Computed values

[GGA-PBE] Au4Ag [Immm]: lattice constant a = 2.911 Å, unit cell dimension b = 4.176 Å, lattice parameter c = 14.70 Å, crystal density = 16.64 g/cc, average nearest-neighbor distance = 2.911 Å, minimum atomic pair distance r_min = 2.911 Å
[GGA-PBEsol] TaWO4 [Cmmm], Cl_{O} center (next to 1 Ta and 2 W), 6.25% Cl (remark: doubtful: the cells may differ in a second way, such as a distortion that only some of them made, so their differences needn't come from the stated change): lattice constant a = 6.888 Å, unit cell dimension b = 7.190 Å, lattice parameter c = 2.875 Å, relative change in mean atomic volume = 4.518 %
[r2SCAN+rVV10] NbW2SnS8 [P-6m2], Te_{S} center (site 2 of 4), 1 in 24: lattice constant a = 3.322 Å, lattice parameter c = 25.02 Å, average distance from the dopant site to its 3 nearest neighbors = 2.791 Å, relative change in mean atomic volume = 2.163 %
[GGA-PBEsol] B3AlP4 [P-4m2]: lattice constant a = 3.324 Å, lattice parameter c = 9.787 Å
[GGA-PBEsol] Y2Sc3N5 [R-3m]: lattice constant a = 3.275 Å, lattice parameter c = 40.09 Å
[GGA-PBE] ScAlN2 [R-3m], Se_{N} center, 1 in 14: lattice constant a = 3.119 Å, lattice parameter c = 15.16 Å, average distance from the dopant site to its 6 nearest neighbors = 2.453 Å, relative change in mean atomic volume = 6.379 %
[GGA-PBE] TaRuN [P4/nmm], O_{N} center, 1 in 8: lattice constant a = 3.001 Å, lattice parameter c = 8.131 Å, average distance from the dopant site to its 6 nearest neighbors = 2.288 Å, relative change in mean atomic volume = 0.333 %
[GGA-PBEsol] Pb5SnS4Se2 [P1], Cu_{Pb} center (site 5 of 5), 1 in 15: lattice constant a = 4.175 Å, unit cell dimension b = 8.357 Å, lattice parameter c = 9.376 Å, average distance from the dopant site to its 6 nearest neighbors = 2.745 Å, relative change in mean atomic volume = -1.753 %
[GGA-PBEsol] cubic cesium cadmium chloride: lattice constant a = 5.209 Å, crystal density = 4.133 g/cc, average nearest-neighbor distance = 2.820 Å, average distance from Cd to its 6 nearest neighbors = 2.604 Å [observed: a = 5.2 Å (diffraction); CsCdCl3 (P63/mmc): density = 3.96 g/cm³ (single crystal, measured density)]
[GGA-PBEsol] Ga2AlAs3 [P-4m2]: lattice constant a = 4.011 Å, lattice parameter c = 16.98 Å
[r²SCAN] TaWMoP3 [Amm2], C_{P} center (next to 4 Mo and 2 W), 16.7% C: lattice constant a = 3.171 Å, unit cell dimension b = 3.215 Å, lattice parameter c = 16.79 Å, average distance from the dopant site to its 6 nearest neighbors = 2.365 Å, relative change in mean atomic volume = -4.234 %
[LDA] LuAuGe [P6_3mc]: lattice constant a = 4.347 Å, lattice parameter c = 6.952 Å, crystal density = 12.98 g/cc, average nearest-neighbor distance = 2.686 Å, minimum atomic pair distance r_min = 2.593 Å [observed: a = 4.377, c = 7.117 Å (single crystal, 295 K, single-crystal X-ray diffraction)]
[GGA-PBEsol] Co4Pt3Pd [Pmmm]: lattice constant a = 2.648 Å, unit cell dimension b = 5.298 Å, lattice parameter c = 7.325 Å
[r2SCAN+D3(BJ)] Hf2SSe2Te [P3m1], As substituting for S, 1 in 4: lattice constant a = 3.757 Å, lattice parameter c = 12.45 Å, average distance from the dopant site to its 3 nearest neighbors = 2.631 Å, relative change in mean atomic volume = -1.114 %
[GGA-PBE] CoAl (cobalt aluminide) [P4/mmm], Zn_{Al} center, under -2% of biaxial strain in the (001) plane, 1 in 16: lattice constant a = 2.794 Å, lattice parameter c = 2.907 Å, average distance from the dopant site to its 8 nearest neighbors = 2.470 Å, relative change in mean atomic volume = -0.054 %
[GGA-PBE] beta-Ge3N4 [P63/m]: lattice constant a = 8.129 Å, lattice parameter c = 3.114 Å, crystal density = 5.104 g/cc, average nearest-neighbor distance = 1.854 Å, minimum atomic pair distance r_min = 1.852 Å [observed: a = 8.028, c = 3.077 Å (β); Ge3N4 (hexagonal): density = 5.25 g/cm³ (powder, 298 K)]